{"compound": "In2Ga6Te3Se5", "space_group": "P3m1", "system": "at 1 GPa", "method": "LDA", "remark": "doubtful: the gap is so narrow that the bands may be inverted", "hole effective mass (harmonic mean over directions) [m_0]": 0.096}
{"compound": "Lu2O3 (lutetium oxide)", "space_group": "P-3m1", "method": "PBEsol", "cell volume per atom [A^3/atom]": 12.2, "experiment": "Lu2O3 (I213): volume = 13.94 Å³/atom (diffraction)"}
{"compound": "MgZnF4", "space_group": "I41/amd", "method": "PBE", "cell volume per atom [A^3/atom]": 10.6}
{"compound": "K3As (potassium arsenide)", "space_group": "P63/mmc", "method": "PBEsol", "elastic constant C44 [GPa]": 5.25, "VRH Poisson's ratio": 0.292, "polycrystalline longitudinal sound velocity [km s⁻¹]": 3.275, "transverse wave speed cT in a polycrystalline solid [km s⁻¹]": 1.775, "θD from the mean sound velocity [K]": 177.7}
{"compound": "Ti8N5", "space_group": "P-4m2", "system": "-0.75% biaxial strain in the (100) plane", "method": "PET-MAD-S 1.6 (machine-learned potential)", "cell volume per atom [A^3/atom]": 11.4}
{"compound": "TaNb2N3", "space_group": "Pmn21", "system": "ε_biax = +1.6% in the (001) plane", "method": "LDA", "DOS within ~0.4 eV of EF [states/eV per atom]": 0.105}
{"compound": "L10 NiCu", "method": "EAM (force field)", "remark": "without LO-TO splitting", "highest optical phonon frequency at Γ [1/cm]": 277}
{"compound": "HfSeTe", "space_group": "C2/m", "system": "-1.5% axial strain in the [010] direction", "method": "r2SCAN+rVV10", "remark": "doubtful: it includes the strain energy of another functional's geometry", "E_strained − E_unstrained [meV per atom]": 6.452}